First-principles data

Hf₂O (Pnnm, No. 58) by the Boltzmann equation for a metal (on r2SCAN's electron-phonon coupling, with PBEsol's spin-orbit correction) → electron MFP at 300 K (r²SCAN, incl. SOC correction if any) 10.2 nm, electron-phonon resistivity ρe-ph at T = 300 K 29.05 μΩ cm, 300 K resistivity of 8-nm-wide square nanowires from r2SCAN, corrected for spin-orbit interaction where applicable 43.9 μΩ cm, Drude relaxation time at 300 K (r2SCAN, with any spin-orbit correction) 19.1 fs, r2SCAN electrical resistivity anisotropy ratio (max/min, including any SOC correction) 1.94, r2SCAN electron-phonon resistivity at 300 K in the lowest-resistivity direction, including any SOC correction 23.53 μΩ cm
Cd₄MnTe₅ (I-4, No. 82) by Boltzmann equation in r2SCAN → coherence fraction κC/(κP + κC) at 300 K from r2SCAN BTE calculations 2.06 %, mean relative phonon linewidth at 300 K (r2SCAN) 2.1 %
D019 Fe₃Sn by r²SCAN → cell volume per atom 14 Å3/atom; vs lab value: volume 13.98 Å³/atom (diffraction)
TiMo₅ (C2/m, No. 12) by r2SCAN+D4 → shear elastic modulus 105 GPa, Young's modulus 275 GPa
LaCuIn (P-62m) by r2SCAN+rVV10, with independent particles → extinction coefficient κ of the film at a wavelength of 365 nm 2.50, film refractive index at 365 nm 2.07
lanthanum stannate pyrochlore, temperature: 300, grain: 20, mass of: La, mass: 45.0 by Boltzmann equation in the hybrid HSE06, with La's mass set to 45 → average lattice thermal conductivity at 300 K from the Boltzmann transport equation (HSE06, mass of one element changed) 7.26 W/mK, lattice thermal conductivity along the most conductive direction at 300 K from the Boltzmann transport equation (HSE06, atomic mass of one element changed) 7.26 W/mK, lattice thermal conductivity along the least conductive direction at 300 K (BTE, HSE06, atomic mass of one element changed) 7.26 W/mK, phonon thermal conductivity anisotropy (highest/lowest direction) at 300 K from the Boltzmann equation in HSE06, with mass substitution on one element 1.00, mean lattice thermal conductivity κl at 300 K from HSE06 Boltzmann transport, with all elements monoisotopic and one assigned a different mass 7.31 W/mK, mean relative phonon linewidth at 300 K (BTE, HSE06, one element's mass changed) 2.05 %
Cu3Mo2O8(OH)2 (P-1) by r2SCAN+U → MFP above which phonons contribute half of κL at 300 K from the Boltzmann transport equation with r²SCAN+U 12.7 nm, relative weight of four-phonon processes in the scattering of heat-conducting phonons at 300 K (r2SCAN+U Boltzmann transport) 22.7 %
PbS₂ (lead disulfide) (R-3m, No. 166), (0001) surface plane by r2SCAN+rVV10 → surface formation energy 0.2 J m⁻²
KCuS (Pnma, No. 62) by HSE → computed Eg (direct) 2.98 eV
La₃Au₃Bi₄ (I-43d, No. 220) by MPB, on r2SCAN+rVV10 with the gap of HSE06 (remark: the shortest wavelength that was tried) → min. wavelength for anomalous dispersion (negative β2) in a waveguide 1786 nm
SmMn6Ge6 (P6/mmm) by r²SCAN → heat of formation -0.3 eV per atom
Mn₂Ni (Pnma, No. 62) by r²SCAN → B0 114 GPa
VNi₅Cu₂ (I4/mmm, No. 139) by r²SCAN → net magnetization 0.0 μB per atom
Ca₂Er₃Te₆ (C2/m, No. 12), (131) surface plane by r2SCAN+rVV10 → surface formation energy 0.5 J m⁻²
Li₂EuGeSe₄ (I-42m, No. 121), temperature: 300 by Boltzmann equation in the hybrid HSE06 → average phonon linewidth-to-frequency ratio at 300 K from the Boltzmann transport equation with HSE06 2.48 %, wave-like tunneling fraction of κL at 300 K from the Boltzmann transport equation with HSE06 6.16 %
Ta₂WRu (Fm-3m, No. 225) by r²SCAN → volumetric mass density 16.56 g cm⁻³, decomposition energy ΔEd (compound minus competing phases) -17 meV/atom, energy of cohesion 7.87 eV per atom, Fermi-level density of states 0.25 per eV per atom
tau-manganese aluminum (P4/mmm, No. 123) by r2SCAN, from the Fermi surface → mean plasma energy ħω_p 4.14 eV
GeS2 (P42/nmc) by r2SCAN+D4 → heat of formation -0.4 eV per atom; vs lab value: GeS2 (P21/c): formation enthalpy -125 kJ/mol, or -0.431 eV per atom (at 298 K, by fluorine bomb calorimetry)
HgBeTe₂ (I-42d, No. 122), (114) surface plane by r2SCAN+rVV10 → surface formation energy 0.5 J m⁻²
ScTi₂Al₅ (I4/mmm, No. 139) by r²SCAN → net magnetization 0.0 μB per atom
Co₂V₂O₇ (cobalt(II) pyrovanadate) (C2/c, No. 15), temperature: 300 by Boltzmann equation in PET-OMat, on a structure that the potential relaxed and DFT didn't → off-diagonal fraction κOD/κL at 300 K (phonon Boltzmann transport, MLFF) 16.16 %, four-phonon scattering fraction for heat-carrying phonons at 300 K (BTE, MLIP) 19.9 %, thermal-conductivity-weighted median phonon mean free path at 300 K from the BTE with a machine-learning interatomic potential 23.4 nm, lattice contribution to the a-axis thermal conductivity at 300 K (MLFF + BTE) 3.16 W/mK, κ_lat along the b axis at 300 K from the phonon Boltzmann equation with a machine-learned potential 2.39 W/mK, lattice contribution to the c-axis thermal conductivity at 300 K from Boltzmann transport theory with a machine learning potential (MLP) 2.69 W/mK
RbY3S4 (R-3m) by r²SCAN → computed band gap 0.0 eV
Cu₅(SeO₃)₄Cl₂ (P2₁/c, No. 14) by r2SCAN+U → cell volume per atom 15 Å3/atom; vs lab value: volume 14.88 Å³/atom (293 K, diffraction)
BaCu2O2 (I41/amd) by HSE → phonon thermal conductivity in the direction of highest conductivity at 300 K from HSE06 Boltzmann transport calculations 2.79 W/mK
K2Dy4Cu4S9 (C2/m) by r2SCAN+rVV10 → volumetric mass density 5.35 g cm⁻³, decomposition energy ΔEd (compound minus competing phases) 1 meV/atom
Pb₂CrO₅ (dilead chromate oxide) (C2/m, No. 12) by r²SCAN → heat of formation -1.7 eV per atom; vs lab value: formation enthalpy -1172 kJ/mol (298.15 K, acid solution calorimetry)
CaSc₂O₄ (calcium scandium oxide) (Pnma, No. 62) by r²SCAN → heat of formation -3.7 eV per atom
Na₆Ge₂S₇ (C2/c, No. 15) by HSE06 with spin-orbit coupling where it matters, averaged at 300 K, over all directions → average hole effective mass (HSE06) 5.68 m_e
SrCoF5 (P21/c) by r2SCAN+U → net magnetization 0.0 μB per atom
AgScS2 (R3m) by r2SCANh → computed Eg (direct) 2.95 eV, computed SOC-corrected band gap 2.15 eV, volumetric mass density 4.32 g cm⁻³, decomposition energy ΔEd (compound minus competing phases) -13 meV/atom
Pd₄Cu₃Al₂ (I4/mmm, No. 139), (219) surface plane by GGA-PBEsol → surface formation energy 1.8 J m⁻²
KHg(OCN)₃ (Pnma, No. 62) by HSE → computed band gap 4.9 eV